First-principles data

Zr2Ti4GeAs2 in Amm2, biaxially strained by +2% in the (001) plane / GGA-PBEsol / volume 17.6 A^3/atom
TiAuAl in P6_3/mmc, biaxially strained by -1.5% in the (10-10) plane / PET-OMat-S (machine-learned potential) / volume 16.2 A^3/atom
stannite Cu2ZnGeS4 / r²SCAN / volume 18.5 A^3/atom
Ga3Al5As8 in P1 / GFN1-xTB (tight binding) / volume 22.5 A^3/atom
C8H6BrN3O2 in P-1, -1.2% biaxial strain in the (001) plane / rVV10 / volume 10.5 A^3/atom; vs expt.: unstrained C8H6BrN3O2 (P-1): volume = 11.27 Å³/atom (298 K, diffraction)
SrTa2O6 in P4/mmm / PET-OMAD-S (machine-learned potential) / volume 13.6 A^3/atom; vs expt.: SrTa2O6 (Pnma): volume = 13.12 Å³/atom (diffraction)
Si3GeC2 in Cmc2_1 / LDA / volume 13.0 A^3/atom
Ni5Al3 in Cmmm / GGA-PBEsol / volume 11.3 A^3/atom